First-principles data

With SevenNet-l3i5 (machine-learned potential), we obtain for HgSe (mercury(II) selenide) [#154] (-2.25% uniaxial strain parallel to [1-100]) (remark: without LO-TO splitting) a top zone-centre optical mode of 216 cm^-1. Experiment gives unstrained HgSe (F-43m) a highest zone-centre phonon of 133 cm⁻¹ (90 K, Raman scattering). With GGA-PBEsol, we obtain for Ba2OS [#166] (remark: without LO-TO splitting) a top zone-centre optical mode of 290 cm^-1. Calculations on CoNiSn2 [#164] with PET-OMat-S (machine-learned potential) (remark: without LO-TO splitting) yield a top zone-centre optical mode of 222 cm^-1. With SevenNet-l3i5 (machine-learned potential), we obtain for Sr3In2SnGe [#44] (remark: without LO-TO splitting) a top zone-centre optical mode of 161 cm^-1. Calculations on HP-clinoenstatite magnesium metasilicate ((001) in-plane biaxial strain of -1.5%) with HSE (remark: without LO-TO splitting) yield a top zone-centre optical mode of 1090 cm^-1. Measurements on unstrained MgSiO3 (R-3) find a highest zone-centre phonon of 802 cm⁻¹ (powder, 293 K, Raman spectroscopy). With PBEsol+D3(BJ), we obtain for LuFClI [#160] (remark: without LO-TO splitting) a top zone-centre optical mode of 381 cm^-1. With SevenNet-l3i5 (machine-learned potential), we obtain for CoNiW2P4 [#164] (remark: without LO-TO splitting) a top zone-centre optical mode of 389 cm^-1. With GGA-PBEsol, we obtain for Pb2CaSbBr2Cl [#123] (remark: without LO-TO splitting) a top zone-centre optical mode of 195 cm^-1. Calculations on ordered BaSe0.25Te0.75 [#65] (ε_biax = +1.6% in the (001) plane, all other strains zero) with GGA-PBEsol (remark: without LO-TO splitting) yield a top zone-centre optical mode of 118 cm^-1. Calculations on ordered AlP0.8As0.2 [#82] with r²SCAN (remark: without LO-TO splitting) yield a top zone-centre optical mode of 437 cm^-1. Calculations on Pb7Sn3 [#12] with r²SCAN (remark: without LO-TO splitting) yield a top zone-centre optical mode of 74 cm^-1. Calculations on Mo2SiP [#99] with GGA-PBEsol (remark: without LO-TO splitting) yield a top zone-centre optical mode of 373 cm^-1.